Computed values

At the SevenNet-l3i5 (machine-learned potential) level, tetragonal MgCd$_{4}$STe$_{4}$ (space group I$\bar{4}$m2) shows a formation energy of -0.57 eV/atom. Experiment gives unstrained LaSO (Cmce) a volume of 19.43 Å³/atom (diffraction). According to PBEsol+D3(BJ), orthorhombic LaSO (space group Cmce) (biaxially strained by -1.2% in the (010) plane) has an average volume per atom of 18.2 Å^3/atom. According to rSCAN, GaAl4N2As3 (space group R3m) has a N(E) within ~0.2 eV of E$_{F}$ of 0.058 states/eV per atom. At the SOGGA level, orthorhombic ScGaGe (space group Cmcm) (lattice fixed to that of ScSiGe) shows a N(E) within ~0.2 eV of E$_{F}$ of 0.389 states/eV per atom. According to DD-RSH-CAM, tetragonal ordered Sr$_{0.5}$Ca$_{0.5}$F$_{2}$ (space group P4/mmm) (-3% equibiaxial strain in (001), other strain components zero) has a calculated smallest direct gap of 13.42 eV. According to PET-OMat-S+D3(BJ) (machine-learned potential), wurtzite ZnO (space group P6$_{3}$mc) (+2.4% equibiaxial strain in (10$\bar{1}$0), other strain components zero) has an energy relative to the unstrained structure of 12.34 meV per atom and an average in-plane normal stress (+ tensile, − compressive) of 6.477 GPa. According to SevenNet-l3i5 (machine-learned potential), CrMnPt4Al2 (space group P4/mmm) (remark: not the ground state) has a K$_{0}$ of 188 GPa. According to r2SCAN+D3(BJ), triclinic C$_{8}$H$_{26}$Al$_{2}$N$_{4}$ (space group P$\bar{1}$) (under 4.5 GPa pressure) has a harmonic average of the effective mass of holes over crystal directions of 3.153 m0. At the r2SCAN level, orthorhombic BaPdRhGe$_{2}$ (space group F222) (ordered F222 structure) shows an average volume per atom of 22.0 Å^3/atom. At the sX-LDA level, cubic NaAg$_{3}$VTe$_{4}$ (space group P$\bar{4}$3m) shows a calculated energy gap of 0.00 eV. Experimentally, H4CuO2Cl2 (Pmna) has a volume of 12.30 Å³/atom (100 K, diffraction). According to PET-OMat-S+D3(BJ) (machine-learned potential), orthorhombic H$_{4}$CuO$_{2}$Cl$_{2}$ (space group Pmna) has an average volume per atom of 11.8 Å^3/atom. According to r2SCAN, rhombohedral LaLuAsBi (space group R3m) has an a-axis lattice constant of 4.357 Å, a c-axis lattice parameter of 21.55 Å, a ρ of 8.403 g/cm^3, a mean nearest-neighbour distance of 3.014 Å, a minimum first-shell distance around Bi of 3.095 Å and a first-shell Bi bond distance (max.) of 3.270 Å. According to r2SCAN+SOC, orthorhombic RePd$_{5}$ (space group Cmmm) has a N(E) within ~0.2 eV of E$_{F}$ of 0.849 states/eV per atom. At the r2SCAN level, rhombohedral Ba$_{3}$SiS$_{4}$O (space group R3m) (under 2 GPa pressure) shows an average volume per atom of 26.8 Å^3/atom. According to PBEsol, tetragonal SrCa$_{4}$Mg (space group P4/mmm) has a lowest zone-centre optic mode frequency (negative when imaginary) of 59.47 cm^-1. At the PBEsol level, AuPd2CuSn2 (space group P3m1) (+0.5% uniaxial strain along [1-100]) shows a N(E) within ~0.2 eV of E$_{F}$ of 0.320 states/eV per atom, an energy relative to the unstrained structure of 0.099 meV per atom and a σ$_{uniaxial}$ (tensile > 0) of 0.228 GPa.